r²SCANh run on Na2Zn3Se4O12 (C2/c), single point on the r2SCAN geometry finished: calculated minimum direct energy gap = 5.02 eV
r²SCAN0 run on cubic thorium dioxide, single point on the r2SCAN geometry finished: calculated minimum direct energy gap = 7.27 eV [experimental value: band gap = 5.4 eV (fluorite (cubic), single crystal, spectroscopic ellipsometry)]